DFT results

Within r2SCAN meta-GGA, KTa10Nb4S4 (space group P4/mmm) is found to have a bulk modulus of 85 GPa. The point defect Heᵢ in Cu₂P₄Zr₃ (space group R3̄m) was studied in r2SCAN meta-GGA, where its binding energy of one added He atom equals -1.44 eV, its volume that one added He atom takes up equals 4.4 Å³ and its change of the cell's net moment with one He atom added equals 0.00 μB. tetragonal LaO₄V (space group I4₁/amd) was studied in r²SCAN+U, where its shear modulus equals 35 GPa and its Young's modulus equals 95 GPa. Within r2SCAN meta-GGA, Ga₃Rh₈Y₃ (space group Pm3̄m) is found to have a magnetic moment of 0.00 μB/atom. Ag₈O₂₇Ru₈ (space group C222) was studied in r2SCAN meta-GGA, where its bulk modulus equals 147 GPa. Ca₃OSn (space group P6₃/mmc) was studied in r2SCAN meta-GGA, where its bulk modulus equals 56 GPa. CaP₂Zn₂ (space group P3̄m1) was studied in r2SCAN meta-GGA, where its density equals 4.07 g/cm³, its energy above competing phases equals -105 meV/atom and its cohesive energy equals 3.21 eV/atom. Within r2SCAN meta-GGA, Sr4YO4N (space group I4/m) is found to have a magnetic moment of 0.00 μB/atom. CuRbTe₂Zn (space group I4̄m2) was studied in r²SCAN+rVV10, where its volume equals 27.6 Å³/atom. Al₁₀Fe₄Ni₅ (312) (space group I4/m) (NM calculation) was studied in DFT (PBEsol), where its surface energy equals 2.17 J/m2. Within r2SCAN meta-GGA, Ba₁₂In₃O₄ (110) (space group Im3̄) (remark: on the first side of (110), with the saddle 0.06 eV below the gas) is found to have a barrier to splitting gaseous H2 in r2SCAN of 0 eV. Within r2SCAN meta-GGA, Hf4Ta2InPbB8 (space group P3m1) is found to have a density of 11.92 g/cm³, an energy above competing phases of 96 meV/atom, a cohesive energy of 6.78 eV/atom and a states at Fermi level of 0.21 per eV per atom. Within r2SCAN meta-GGA, IrPt₃Si₂ (303̄4) (space group P6̄2m) is found to have a surface energy of 1.65 J/m2. BiRh₃Sn (001) (space group Pnma) was studied in RPBE, where its adsorption energy of O by RPBE equals 0.96 eV, its adsorption energy of CO by RPBE equals -1.71 eV and its adsorption energy of O less that of CO by RPBE equals 2.67 eV. Ag2HfI6 (space group Fdd2) was studied in r²SCAN+rVV10, where its density equals 5.90 g/cm³, its energy above competing phases equals 26 meV/atom and its cohesive energy equals 3.08 eV/atom. Within DFT (PBEsol), AgLa₆Sb₅ (space group C2/m) (compare: mixture) is found to have a volume in PBEsol of 33.14 Å³ per atom and a formation energy in PBEsol of -1.038 eV per atom. Within r2SCAN meta-GGA, Al₃Ba₄FN₂O₁₇SiSr₄Y₄ (space group Cm) is found to have a formation energy of -3.17 eV/atom. CoNi₇Si₈ (101̄) (space group P1̄) (NM calculation) was studied in r2SCAN meta-GGA, where its surface energy equals 2.01 J/m2. Within r²SCAN+rVV10, Ba₂FP (space group R3̄m) is found to have a density of 4.79 g/cm³, an energy above competing phases of 99 meV/atom and a cohesive energy of 4.49 eV/atom. monazite-type BiPO4 (space group P21/c) was studied in HSE06 hybrid DFT, where its calculated least direct gap equals 5.42 eV and its calculated band gap with spin-orbit coupling equals 4.62 eV. Measurements on it find an optical gap of 3.8 eV (from a Tauc plot for an indirect gap, at an unstated temperature, by diffuse reflectance, on a powder). Hf₃KN₄ (space group P6₃/mmc) was studied in r²SCAN+rVV10, where its magnetic moment equals 0.00 μB/atom. Within r2SCAN meta-GGA, Al₁₃MgNaTe₂₀ (space group P1) is found to have an electronic permittivity by r2SCAN of 6.83. The (01-13) surface of Ge4Te5 (space group P-3m1) was studied in r²SCAN+rVV10, where its surface energy equals 0.37 J/m2. Within r2SCAN meta-GGA, Cr₂O₁₂SiZr₂ (space group C2/c) is found to have a volume of 17.2 Å³/atom. V2W2O11 (space group R-3m) was studied in DD-r²SCANH with spin-orbit coupling, where its calculated band gap equals 2.92 eV. Within r2SCAN meta-GGA, Zr2RhB5 (space group R-3m) is found to have a magnetic moment of 0.00 μB/atom. Within r2SCAN meta-GGA, Ni₇Pt₄Te (space group P4/mmm) is found to have a largest atomic moment of 0.98 μB, a magnetisation of 0.37 T, a size of the spin polarisation at Fermi level of 41 % and a lead of parallel spins over the best other order of 88 meV per magnetic atom. Au₂BiLa₄Sc (space group I4/mcm) was studied in r²SCAN+rVV10, where its volume equals 29.4 Å³/atom. CuNi₂Sc₂Sn₃Zr (space group Imm2) was studied in r2SCAN meta-GGA, where its shear modulus equals 58 GPa and its Young's modulus equals 149 GPa. AlGaMgO₄ (space group P4₁22) was studied in r2SCAN meta-GGA, where its formation energy equals -2.85 eV/atom. Within r2SCAN meta-GGA, B₁₀F₂Na₃V₄ (space group R3̄m) is found to have a bulk modulus of 168 GPa. Cl₂NSc₂ (space group P3̄m1) was studied in r²SCAN+rVV10, where its magnetic moment equals 0.00 μB/atom.